First-principles data

Compound, Symmetry, Case, Theory, Remark, Result, lab value
ordered Hf0.5Zr0.25Ti0.25SSe, "P1, triclinic", -, rVV10, -, maximum zone-centre phonon frequency ω_max of the modelled cell 302.5 cm^-1, -
Mg-Pd-Cu compound MgPd2Cu, "Fm-3m, cubic", -, HISS+SOC, -, atomic volume 14.4 Å3/atom, -
MgPb3SnS5 (magnesium lead tin sulfide), "R3m, rhombohedral", "-3.6% uniaxial strain along [0001], other dimensions held", PET-OMAD-S (machine-learned potential), without LO-TO splitting, ω_max(Γ) 284 cm^-1, -
Lu3Cu2AgO6, C2/m, -, DFT-PBEsol, -, K0 130 GPa, -
Li2S, Pnma, "-1.5% biaxial strain in the (100) plane, other dimensions held", DFT-PBEsol, -, strain energy Es 2.330 meV per atom; direction-averaged in-plane stress σip (positive for tension) -1.841 GPa, -
cobalt(II) sulfide (CoS), "F-43m, cubic", -, DFT-PBEsol, -, D_calc 5.175 g cm⁻³; average distance from each atom to its closest neighbor 2.117 angstrom; length of lattice vector a 4.888 angstrom; average Co-site bond length (4 nearest neighbors) 2.117 angstrom, "CoS (P63/mmc): density = 5.45 g/cm³ (sulfur-rich CoS1+x, x = 0.04-0.13)"
Ba2CuAuO4 (barium copper gold oxide), "P4/mmm, tetragonal", -1% biaxial strain in the (100) plane, DFT-HSE06, -, net magnetic moment μ 0.00 Bohr magnetons per atom, -
La3AlO (lanthanum aluminum oxide), "Pm-3m, cubic", +1.12% shear strain between [110] and [001], sX-LDA, -, theoretical Eg 0.00 eV, -
lithium tetrachlorozincate (Li2ZnCl4), "P-42m, tetragonal", -, DFT-r2SCAN, doubtful: two programs disagree under PBEsol, maximum zone-centre phonon frequency ω_max of the modelled cell 367.3 cm^-1, -
LiO8 (lithium oxide), "Cm, monoclinic", -, PET-OMAD-S (machine-learned potential), -, lowest optical phonon frequency at Γ (imaginary shown as negative) -55.04 cm^-1, -
Ta3Mn3Ir3Al2Tl, "Imm2, orthorhombic", -, SevenNet-0 (machine-learned potential), -, formation energy from the elements -0.39 eV/atom, -
Cs2PbCl5Br, "I4mm, tetragonal", -, DFT (LDA), doubtful, mh* (harmonic average over directions) 1.333 m_0, -
HfNiP (hafnium nickel phosphide), "P-6m2, hexagonal", -2.4% biaxial strain in the (0001) plane, DFT-r2SCAN, -, lowest optical phonon frequency at Γ (imaginary shown as negative) 135.3 cm^-1, -
Ti-Cr-Ni-Al compound TiCrNiAl, "F-43m, cubic", -, DFT-PBEsol, -, lowest optical phonon frequency at Γ (imaginary shown as negative) 215.9 cm^-1, -
diiron boride (Fe2B), "C2/m, monoclinic", -, DFT-r2SCAN, -, lowest optical phonon frequency at Γ (imaginary shown as negative) 199.0 cm^-1, -
ordered VNbMo0.5W0.5P3, "R3, rhombohedral", -, DFT-PBEsol, -, K0 209 GPa, -
Hf-Zr-Pb compound Hf2ZrPb3, "Cmmm, orthorhombic", -, HISS, -, theoretical Eg 0.00 eV, -
Na2YAuI5Br, "P1, triclinic", -, DFT-r2SCAN, -, atomic volume 37.6 Å3/atom, -
ordered Mg0.5Zn0.5O, "R3m, rhombohedral", at 10 GPa, DFT-PBEsol, doubtful: two programs disagree under PBEsol, average κL at 300 K (isotopically pure) 45.66 W m-1 K-1, -
MnRu3Ga2, P-3m1, on the lattice of MnNi3Ga2, DFT-PBEsol, without LO-TO splitting, ω_max(Γ) 321 cm^-1, -
Nb-Ru-Ni-Cu compound NbRuNiCu, "Pmmm, orthorhombic", -, MACE-MPA-0 (machine-learned potential), -, Hill-averaged shear modulus GH 93.30 GPa; aggregate Young's modulus Y (VRH) 246.9 GPa; VRH Poisson's ratio 0.323; isotropic aggregate VP 6.077 km/s; polycrystalline transverse sound velocity 3.106 km/s; θD from the mean sound velocity 434.3 K, -
Au-Ag-In compound Au2AgIn, "P4/mmm, tetragonal", -, DFT-PBEsol, -, direction-averaged ρλ 8.869 10⁻¹⁶ Ω m²; ρλ figure of merit for basal-plane transport 8.508 10⁻¹⁶ Ω m²; ρ0λ along c 9.692 10⁻¹⁶ Ω m²; VRH Poisson's ratio 0.439, -
TiTa2Si6, C222, -, DFT-PBEsol, -, formation energy from the elements -0.63 eV/atom, -
AgZn2GaS4 (silver zinc gallium sulfide), "I-42m, tetragonal", -, DFT-PBEsol, -, atomic volume 20.1 Å3/atom, -
Cs3RbS2, P-4m2, at 1 GPa, DFT-r2SCAN, -, lowest optical phonon frequency at Γ (imaginary shown as negative) 43.98 cm^-1; average ε∞ 3.291; long-wavelength index of refraction (isotropic average) 1.814; signed birefringence (nε − nω) 0.000, -
Co-Pt compound CoPt7, "Fm-3m, cubic", -, SOGGA, -, lowest optical phonon frequency at Γ (imaginary shown as negative) 79.91 cm^-1, -
Sc3InGa2N6 (scandium indium gallium nitride), "P3m1, trigonal", -, PET-OMAD-S (machine-learned potential), -, K0 197 GPa, -
RhPdO2 delafossite, -, -, DFT-PBEsol, -, 300 K lattice-scattering resistivity in the basal plane 6.788 μΩ·cm; c-axis electron-phonon resistivity at 300 K 943.3 μΩ·cm; e-ph coupling constant 0.097; electron mean free path (EMFP) at 300 K 25.77 nm, "resistivity = 10 μΩ cm (in the basal plane, 300 K, ion-beam-patterned bar)"
Al5Si, P-62m, -, DFT-HSE06, -, formation energy from the elements 0.13 eV/atom, -
TaWN2 (tantalum tungsten nitride), "Pmc21, orthorhombic", on the lattice of TaNbN2, DFT-r2SCAN, -, average distance from each atom to its closest neighbor 2.015 angstrom; average W-site bond length (4 nearest neighbors) 2.018 angstrom, -
ZnAl2SeTe3, "P1, triclinic", "-2.25% uniaxial strain along [001], other dimensions held", DFT-PBEsol, -, lowest optical phonon frequency at Γ (imaginary shown as negative) 61.87 cm^-1; average ε∞ 8.386; long-wavelength index of refraction (isotropic average) 2.896, -
TiVGe (titanium vanadium germanide), "I4/mmm, tetragonal", -0.5% uniaxial strain along [100], HSEsol, -, atomic volume 14.4 Å3/atom, -